DFT results

SrNb₃C₆ [R3m]; MACE-MPA-0 (machine-learned potential); volume: 12.7 Å³ per atom
GeSi4C5 [I-4], on the lattice of SnSi4C5; PBE0@PBE; computed smallest direct gap: 3.607 eV
SiSn [P-6m2]; SCAN (remark: doubtful: it includes the strain energy of another functional's geometry); formation energy: 0.18 eV per atom
CdInGaO₄ [Imma]; HSE06@PBE; computed band gap: 2.42 eV
ScSbSeTe₂, nanosheet; PET-OMat-S (machine-learned potential); mean in-plane Young's modulus of the sheet: 51.47 N/m
Ti4CN3 [Pmmm], +3% biaxial strain in the (001) plane; DFT-PBE; computed band gap: 0.00 eV
Cs₂PdI₂F₄ [C2/m]; DFT-PBE (remark: doubtful); hole mass (harmonic mean over directions): 0.225 m_e
Cd₄Mn₂S₃Se₃ [P3m1], in the unit cell of Cd₄Zn₂S₃Se₃; DFT (r2SCAN); net magnetic moment: 0.83 μB per atom
WMoTe4 [P-6m2], +3% biaxial strain in the (0001) plane; GW (G₀W₀@LDA); computed band gap: 0.77 eV
Na₂ZnS₂ [P2₁/c]; DFT-PBE; lattice constant a: 8.925 Å; lattice constant b: 7.085 Å; lattice constant c: 6.911 Å; density: 2.672 g/cm³; mean distance to the nearest neighbour: 2.518 Å; β of the conventional cell: 93.48 °
TiRuO₃ [Cc]; revTPSS; mean electron effective mass: 1.36 electron masses
TiVO₄ [Imm2]; DFT-PBE; density: 3.951 g/cm³; mean distance to the nearest neighbour: 1.915 Å; lattice constant a: 3.704 Å; lattice constant b: 3.835 Å; lattice constant c: 9.635 Å; shortest distance from V to another atom: 1.893 Å
gold [Fm3̄m]; DFT-PBE; density of states within about 0.2 eV of the Fermi level: 0.286 states/eV per atom; mean Fermi velocity: 13.59 10⁵ m/s; shear modulus (Hill average): 23.70 GPa; Young's modulus (Hill average): 67.32 GPa; elastic constant C11: 155.8 GPa; elastic constant C12: 133.8 GPa [observed: shear modulus = 27.6 GPa (polycrystal, wire, torsional vibration), Young's modulus = 78 GPa (293 K), C11 = 186 GPa (fcc), C12 = 157 GPa (fcc, single crystal, 298 K)]
La₃FeAl₂O₉ [P4/mmm], biaxially strained by -3% in the (001) plane; MACE-MPA-0 (machine-learned potential); volume: 11.1 Å³ per atom
lithium hexafluoromanganate(IV) [P3̄1c]; HSE03; largest spin moment on one atom: 2.879 μB
h-scandium mononitride [P6₃/mmc]; DFT-PBE (remark: without LO-TO splitting); highest zone-center phonon frequency: 497 cm⁻¹ [observed: ScN (Fm-3m): highest zone-centre phonon = 340.7 cm⁻¹ (film, spectroscopic ellipsometry)]
CuAl [Pm3̄m]; DFT-PBEsol; density of states within about 0.2 eV of the Fermi level: 0.322 states/eV per atom; mean Fermi velocity: 8.946 10⁵ m/s; elastic constant C11: 114.3 GPa; elastic constant C12: 135.1 GPa; elastic constant C44: 52.54 GPa
ordered Hf₀.₆Zr₀.₄N [I4/mmm]; MACE-MPA-0 (machine-learned potential); volume: 11.9 Å³ per atom
gallium(III) nitride, nanosheet; HSE06@PBE; ionization potential: 6.20 eV
ZrSSe, nanosheet, +1% in-plane biaxial strain; DFT-PBEsol; energy relative to the unstrained cell: 1.734 meV/atom; mean in-plane stress, positive in tension: 0.847 N/m
HfZrTiS₆, nanosheet; DFT-PBE; lattice constant a: 6.213 Å; mean distance to the nearest neighbour: 2.480 Å; height between the outermost atoms: 2.872 Å
Cs2SnI6 [Fm-3m], -1% uniaxial strain along [001]; PET-OMAD-S (machine-learned potential); lowest optical phonon at the zone centre (negative if imaginary): 12.90 cm⁻¹
Mg₂GeSiO₆ [R3], biaxially strained by +1% in the (0001) plane; GW (G₀W₀@PBE); computed band gap: 6.89 eV
AuAg [Pm-3m]; WC; formation energy: -0.02 eV per atom [observed: Ag0.5Au0.5 (alloy, Fm-3m): formation enthalpy = -0.95 kcal/mol (solid solution)]
LuCoMnO₄ [R3m], biaxially strained by -3% in the (0001) plane; PET-OMat-S (machine-learned potential); energy relative to the unstrained cell: 18.66 meV/atom; mean in-plane stress, positive in tension: -8.365 GPa
TaReS₂Te₂ [P3m1]; optB88-vdW; formation energy: -0.42 eV per atom
InAlPAs [Pmn2₁]; DFT-PBE (remark: without LO-TO splitting); highest zone-center phonon frequency: 394 cm⁻¹
Ni4SiGe3 [Pm], -1% biaxial strain in the (001) plane; DFT (r2SCAN); lattice constant a: 5.231 Å; lattice constant b: 3.366 Å; lattice constant c: 5.825 Å; density: 7.785 g/cm³; mean distance to the nearest neighbour: 2.304 Å; shortest distance from Ni to its first shell of neighbours: 2.254 Å
Ta₂NbC₃ [P6̄m2]; DFT (LDA); computed band gap: 0.00 eV
Ti2Se3S, sheet, +4.5% biaxial strain in its plane; GFN1-xTB (tight binding); energy relative to the unstrained cell: 23.71 meV/atom; mean in-plane stress, positive in tension: 2.354 N/m
NbW [R-3m]; DFT (r2SCAN); density of states within about 0.4 eV of the Fermi level: 0.668 states/eV per atom
CdHgPCl [Pmm2], -2.4% biaxial strain in the (010) plane; MACE-MPA-0 (machine-learned potential); energy relative to the unstrained cell: 5.954 meV/atom; mean in-plane stress, positive in tension: -1.416 GPa